Calculated properties

With PET-OMat-S (machine-learned potential), we obtain for CuTiNS (R-3m) an elastic stiffness constant C44 of 51.02 GPa, a VRH Poisson's ratio of 0.381, a longitudinal sound velocity v_l (polycrystalline) of 5.801 km s⁻¹, a polycrystalline shear wave velocity of 2.548 km s⁻¹ and a Debye temperature Θ_D from the average sound velocity of 364.3 K.
Calculations on cesium europium telluride (CsEuTe2) (P6_3/mmc) (+1.2% axial strain in the [0001] direction) with r2SCAN yield a volume per atom of 42.8 Å³/atom.
With r2SCAN, we obtain for CdScAlSe2Te2 (C2) a direction-averaged hole mass m_h (harmonic mean) of 0.916 mₑ.
Measurements on C14H14N4O6 (P-1) at ambient pressure find a volume of 9.09 Å³/atom (100 K, diffraction). With PET-OMat-S+D3(BJ) (machine-learned potential), we obtain for C14H14N4O6 (P-1) (at a pressure of 2 GPa) a volume per atom of 8.1 Å³/atom.
With PBEsol, we obtain for Au9InSn2 (P-6m2) a volume per atom of 20.1 Å³/atom.
With HISS, we obtain for ZnIn2SnN4 (Pm) an electron band mass of 0.14 mₑ.
Calculations on NaLi2AcP2 (P-3m1) with r²SCANh yield a computed direct band gap of 1.968 eV.
As measured, S (Fddd) at ambient pressure has a volume of 25.78 Å³/atom (diffraction). With r²SCAN+D3(BJ), we obtain for S (Cmcm) (at a pressure of 3 GPa) a volume per atom of 20.9 Å³/atom.
With PBEsol+DMFT, we obtain for MnFeZn4 (Immm) (+1.12% shear strain between [100] and [001]) a computed E_gap of 0.00 eV.
With MACE-MPA-0 (machine-learned potential), we obtain for indium zirconium nitride (InZrN2) (Fd-3m) a VRH shear modulus G of 51.80 GPa, an aggregate Young's modulus Y (VRH) of 135.8 GPa, a maximum zone-centre vibrational frequency of the computational cell of 335.9 cm⁻¹, an energy relative to the P4/mmm ordering of 69.79 meV atom⁻¹, a VRH Poisson's ratio of 0.311 and a longitudinal sound velocity v_l (polycrystalline) of 5.003 km s⁻¹.
With G0W0+BSE, we obtain for 2H-CuAlO2 (P6_3/mmc) (+2.4% axial strain in the [11-20] direction) a RI at 589 nm (incl. excitons) of 2.626.
Calculations on CaS2O5 (C2/c) (with the lattice vectors of CaSe2O5) with HSE06 yield a computed E_gap of 5.10 eV.
Calculations on Pd3Hf intermetallic (Pm-3m) with PBEsol yield a DOS within ~0.2 eV of E_F of 0.236 states/eV per atom, an average electron speed at the Fermi level of 3.095 10⁵ m/s, a VRH shear modulus G of 97.83 GPa, an aggregate Young's modulus Y (VRH) of 253.5 GPa, an elastic stiffness constant C11 of 310.1 GPa and an elastic stiffness constant C12 of 155.0 GPa.
Calculations on WNb intermetallic (Cmmm) with PBEsol yield a DOS within ~0.2 eV of E_F of 0.617 states/eV per atom, an average electron speed at the Fermi level of 7.579 10⁵ m/s and a total energy with respect to the Cmme structure of -14.59 meV atom⁻¹.
Calculations on Mn2GeCl6 (C2/m) with r2SCAN yield a direction-averaged hole mass m_h (harmonic mean) of 1.715 mₑ and a maximum site-projected spin moment of 4.525 μ_B.
Calculations on brownmillerite-type Sr2In2O5 with r2SCAN yield a maximum first-shell In–neighbour separation r_max of 2.266 Å.
With HSE06, we obtain for cesium calcium cadmium sulfide (Cs2CaCd2S4) (C2/m) a lowest zone-centre optic mode frequency (negative when imaginary) of 36.84 cm⁻¹.
With LAK, we obtain for lead copper platinum oxide (PbCuPt2O6) (Cmmm) a DOS within ~0.2 eV of E_F of 0.603 states/eV per atom and a maximum site-projected spin moment of 0.000 μ_B.
Calculations on Ru2Rh4CoCu intermetallic (C222) with r2SCAN yield a computed E_gap of 0.00 eV.
With SevenNet-0 (machine-learned potential), we obtain for Mg2Zn3Se3Te2 (R3m) (remark: without LO-TO splitting) a highest-frequency Γ mode without LO–TO splitting of 309 cm⁻¹.
With r2SCAN, we obtain for niobium titanium tin selenide (NbTiSn2Se8) (C2/m) a formation enthalpy of -0.72 eV/atom.
Calculations on SrB2PbSe6 (R-3) with MACE-MPA-0 (machine-learned potential) yield an elastic stiffness constant C44 of 6.35 GPa, a VRH Poisson's ratio of 0.406, a longitudinal sound velocity v_l (polycrystalline) of 2.802 km s⁻¹, a polycrystalline shear wave velocity of 1.114 km s⁻¹ and a Debye temperature Θ_D from the average sound velocity of 123.0 K.
Calculations on TaVIr2 intermetallic (P4/mmm) (P4/mmm configuration, 0% heteroatomic pairs) with LDA yield a DOS within ~0.4 eV of E_F of 0.882 states/eV per atom.
With PET-OMat-S (machine-learned potential), we obtain for zirconium oxide (ZrO2) (P4_2/nmc) (shear strain of +2.25% between the [001] and [110] directions) a strain energy of 0.363 meV atom⁻¹ and a τ of 0.430 GPa.